WNbSi4, (001) thin film, thickness ~12 Å, As replacing the outermost Si atoms | DFT (PBEsol) | mean distance to the nearest neighbour 2.613 Å | height between the outermost atoms 10.81 Å | distance from a replaced site to the nearest atom of the rest of the film 2.631 Å
L12 FeNi3 (space group Pm-3m) | DFT (PBE) | density of states within about 0.4 eV of the Fermi level 0.784 states/eV per atom | spin polarisation near the Fermi level -58.82 % | largest spin moment on one atom 2.918 μB [experiment: ordered moment = 2.99 μB (Cu3Au type, for Fe, ordered state)]
SiSe2 (space group I-42d), (110) surface, 8.0 Å film | DFT (PBE) | surface energy 0.45 J/m²
Cd4S2TeSe (space group Pm) | r2SCAN meta-GGA | volume 28.5 Å³ per atom
orthorhombic WMoS4 (space group Pmmn) | HSEsol | calculated smallest direct gap 2.033 eV [experiment: WMoS4 (alloy, P63/mmc): smallest direct gap = 1.85 eV (photoluminescence)]
orthorhombic VCrAs2(010) (space group Pmc2_1), thickness t = 12.3 Å | r2SCAN meta-GGA | density of states within about 0.2 eV of the Fermi level 0.617 states/eV per atom
In4Te5S (space group Cm) | DFT (PBEsol) | mean electron effective mass 0.09 electron masses
cubic Al4SbAs3 (space group P-43m), neutral Sb vacancy, 32-atom supercell | r2SCAN meta-GGA (remark: doubtful) | net spin moment of the cell 1 μB
β-Bi2Pd | DFT (PBE) | density of states within about 0.2 eV of the Fermi level 0.422 states/eV per atom | mean Fermi velocity 8.505 10⁵ m/s
Pd | DFT (PBE) | bulk modulus 169 GPa [experiment: bulk modulus = 187 GPa (fcc)]
monoclinic GaAl2(100) (space group C2/m), thickness t = 21.1 Å | DFT (PBE) (remark: doubtful: it includes the strain energy of another functional's geometry) | surface energy 0.61 J/m²
trigonal AuAg2 (space group P-3m1) | DFT (PBE) | density of states within about 0.2 eV of the Fermi level 0.276 states/eV per atom | mean Fermi velocity 12.84 10⁵ m/s
antifluorite Ir2P, Se at the P position, sublattice concentration 1/8 | DFT (PBE) | density of states within about 0.4 eV of the Fermi level 0.325 states/eV per atom
Re3MoO12 (space group P4/mmm), Cl substituting for O (site 4 of 4), 1 in 24 | DFT (PBEsol) (remark: doubtful: the cell isn't fully relaxed) | density of states within about 0.4 eV of the Fermi level 0.240 states/eV per atom
trigonal SiSn (space group P3m1), neutral Si-on-Sn antisite defect (next to 4 Sn), 24-atom supercell | DFT-LDA | density of states within about 0.4 eV of the Fermi level 0.145 states/eV per atom
monoclinic Ba2LaSbO6 (space group C2/m) | MACE-MPA-0 (machine-learned potential) | lowest optical phonon at the zone centre (negative if imaginary) 18.00 cm⁻¹
trigonal InGaPAs(11-20) (space group P3m1), thickness t = 8.1 Å | HSE06+D3(BJ) | electron affinity 3.48 eV
MgZnTe2 (space group P3m1), (11-20) surface, 6.6 Å film | WC | electron affinity 3.34 eV
TaAl (space group R-3m), (11-20) surface, 8.8 Å film | DFT (PBE) | density of states within about 0.2 eV of the Fermi level 0.734 states/eV per atom
monoclinic Bi4S3Te3 (space group Cm), 2D slab, 2 ML | PBE+D3(BJ) | cleavage energy 0.48 J/m²
orthorhombic NbNi3(100) (space group Pmmn), thickness t = 8.4 Å | r2SCAN meta-GGA | work function 4.77 eV
orthorhombic Sc2YGaN4 (space group Pmmm), neutral Sc vacancy, 32-atom supercell | DFT (PBEsol) | mean outward shift of the defect site's first shell of neighbours 0.143 Å | largest shift of a host atom 0.181 Å
PbCdSSe (space group R3m), neutral Pb vacancy, 28-atom cell | rVV10 | mean outward shift of the defect site's first shell of neighbours -0.414 Å | largest shift of a host atom 0.427 Å
rhombohedral Ga2NAs(11-20) (space group R3m), thickness t = 3.6 Å | PBE+D3(BJ) | electron affinity 3.92 eV